First-principles data

With PBEsol, we obtain for CaO3Si (space group R-3c) a volume of 9 Å3/atom. In experiments on CaO3Si (P-1), the volume is 13.26 Å³/atom (diffraction).